First-principles data

Q: What does HSE06+D3 give for Li2InAlTe4 (lithium indium aluminum telluride) (I-4)?
A: The formation energy per atom is -0.8 eV atom⁻¹.

Task: estimate the HSE result for Sm3CdN (Pm-3m).
Answer: formation energy per atom -0.8 eV atom⁻¹

In the lab, Mg2Si (Fm-3m) shows a formation enthalpy of -67 kJ/mol.
Task: estimate the r²SCAN result for cubic magnesium silicide.
Answer: formation energy per atom -0.2 eV atom⁻¹

Task: estimate the r²SCAN result for intermetallic Sc4Zn3Ga (R-3m).
Answer: formation energy per atom -0.5 eV atom⁻¹

Q: What does r²SCAN give for Ag4(SeO4)Te (P213)?
A: The formation energy per atom is -0.4 eV atom⁻¹.

Q: What does r2SCAN+U give for Ca2MnSbO6 (C2/m)?
A: The formation energy per atom is -2.5 eV atom⁻¹.

Q: What does GGA-PBEsol give for intermetallic ZrCu4Ag (F-43m)?
A: The formation energy per atom is -0.2 eV atom⁻¹.

Q: What does r²SCAN give for Ti2Sn3O10 (titanium tin oxide) (P21)?
A: The formation energy per atom is -2.4 eV atom⁻¹.

Q: What does r²SCAN give for Al4SiO8 (C2/m)?
A: The formation energy per atom is -3.2 eV atom⁻¹.

Q: What does r²SCAN give for intermetallic Y2IrZn (P21/m)?
A: The formation energy per atom is -0.7 eV atom⁻¹.

Task: estimate the HSE result for CdAuO2 (P-1).
Answer: formation energy per atom -0.5 eV atom⁻¹

Q: What does r2SCAN+D4 give for SbTe (P-3m1)?
A: The formation energy per atom is -0.1 eV atom⁻¹.

Q: What does r²SCAN give for SbB3O6 (C2)?
A: The formation energy per atom is -2.3 eV atom⁻¹.

Task: estimate the r²SCAN result for intermetallic Hf2TaMn3 (P-3m1).
Answer: formation energy per atom 0.0 eV atom⁻¹

In experiments on CaMgSiO4 (Pnma), the formation enthalpy is -528.7 kcal/mol (monticellite, single crystal, 298 K).
Q: What does r²SCAN give for monticellite (CaMgSiO4) (Pnma)?
A: The formation energy per atom is -3.2 eV atom⁻¹.

Task: estimate the r²SCAN result for HfCrSi (hafnium chromium silicide) (Pnma).
Answer: formation energy per atom -0.6 eV atom⁻¹

Task: estimate the r²SCAN result for MgTaN2 (magnesium tantalum nitride) (I41/amd).
Answer: formation energy per atom -1.3 eV atom⁻¹

Task: estimate the r²SCAN result for intermetallic ScRuZn2 (I4/mmm).
Answer: formation energy per atom -0.4 eV atom⁻¹

Q: What does r²SCAN give for Ir3Si5 (iridium silicide) (P21/c)?
A: The formation energy per atom is -0.7 eV atom⁻¹.

Task: estimate the r2SCAN+U result for BaMnV2O8 (barium manganese vanadium oxide) (C2/c).
Answer: formation energy per atom -2.5 eV atom⁻¹

Q: What does r²SCAN give for intermetallic Ca2Pd2Sn (C2/c)?
A: The formation energy per atom is -0.8 eV atom⁻¹.

Task: estimate the r²SCAN result for NaCu2PSe4 (I-42m).
Answer: formation energy per atom -0.4 eV atom⁻¹

Task: estimate the r2SCAN+rVV10 result for Sc2SiTe4 (C2/m).
Answer: formation energy per atom -0.9 eV atom⁻¹

Measurements on SiC (F-43m) find a formation enthalpy of -73.1 kJ/mol (give or take 0.033, at 298 K).
Q: What does r2SCAN+rVV10 give for 8H-silicon carbide?
A: The formation energy per atom is -0.3 eV atom⁻¹.

Task: estimate the r2SCANh result for Li2Ta4O11 (lithium tantalum oxide) (R-3c).
Answer: formation energy per atom -3.0 eV atom⁻¹

Task: estimate the HSE06+D3 result for kyawthuite (bismuth antimonate).
Answer: formation energy per atom -1.4 eV atom⁻¹

Q: What does r²SCAN give for Ag5Cr2F12 (silver chromium fluoride) (C2/m)?
A: The formation energy per atom is -2.0 eV atom⁻¹.

Task: estimate the r²SCAN result for Y3Cu2Ga (Cmcm).
Answer: formation energy per atom -0.4 eV atom⁻¹

Task: estimate the r²SCAN result for Sr5Al6 (C2/m).
Answer: formation energy per atom -0.2 eV atom⁻¹

Q: What does r2SCAN+rVV10 give for intermetallic CaNiIn4 (Cmcm)?
A: The formation energy per atom is -0.4 eV atom⁻¹.

Task: estimate the r²SCAN result for cristobalite-type boron arsenate.
Answer: formation energy per atom -1.8 eV atom⁻¹

Task: estimate the GGA-PBEsol result for intermetallic Pd3Zn5 (P4/mmm).
Answer: formation energy per atom -0.4 eV atom⁻¹